PBE run on PbFBr (space group P4/nmm) (remark: without LO-TO splitting) finished: highest zone-center phonon = 268 cm-1
MACE-MPA-0+D3(BJ) (machine-learned potential) run on LaLuO3 (space group #11) (remark: without LO-TO splitting) finished: highest zone-center phonon = 541 cm-1
PBEsol run on Ga7AlN8 (space group #115) (remark: without LO-TO splitting) finished: highest zone-center phonon = 770 cm-1
PBEsol run on Ba2FeNbO6 (space group #123) (remark: not the ground state; without LO-TO splitting) finished: highest zone-center phonon = 601 cm-1
PET-OMat-S (machine-learned potential) run on RuCoAl (space group #107) (remark: without LO-TO splitting) finished: highest zone-center phonon = 332 cm-1
r2SCAN run on Ge3As4 (space group P63/m) (remark: without LO-TO splitting) finished: highest zone-center phonon = 279 cm-1
PW91 run on cinnabar HgTe, under 2 GPa (remark: without LO-TO splitting) finished: highest zone-center phonon = 158 cm-1 [lab value: HgTe (zinc blende, F-43m): highest zone-centre phonon = 116 cm⁻¹ (film, 1.5 K, resonant Raman scattering)]
EAM (force field) run on FeNi6Al (space group #123) (remark: without LO-TO splitting) finished: highest zone-center phonon = 346 cm-1
PBE run on zinc-blende SiGe (remark: without LO-TO splitting) finished: highest zone-center phonon = 397 cm-1 [lab value: Si0.5Ge0.5 (diamond-type random alloy, Fd-3m): highest zone-centre phonon = 490 cm⁻¹ (film, 300 K, Raman scattering)]
PET-OMat-S (machine-learned potential) run on HfW2VO8 (space group #115) (remark: doubtful: it relaxed to a cell whose proportions differ from the given one's by over 8%; without LO-TO splitting) finished: highest zone-center phonon = 636 cm-1
PET-OMAD-S (machine-learned potential) run on InAg4Cd2Sn (space group #166) (remark: without LO-TO splitting) finished: highest zone-center phonon = 128 cm-1
PBE run on YAl3N4 (space group #65) (remark: without LO-TO splitting) finished: highest zone-center phonon = 724 cm-1
PBE run on Ga2PAs (space group #156), in the unit cell of In2PAs (remark: without LO-TO splitting) finished: highest zone-center phonon = 271 cm-1
LDA run on K4CdP2 (space group #166), +3% [0001] uniaxial strain, lateral dimensions fixed (remark: without LO-TO splitting) finished: highest zone-center phonon = 339 cm-1 [lab value: unstrained K4CdP2 (R-3m): highest zone-centre phonon = 355 cm⁻¹ (powder, far-infrared absorption)]
MACE-MPA-0 (machine-learned potential) run on Zn2ScAl3O8 (space group #166) (remark: without LO-TO splitting) finished: highest zone-center phonon = 683 cm-1
PBE run on Ca2SnO4 (space group #55) (remark: without LO-TO splitting) finished: highest zone-center phonon = 582 cm-1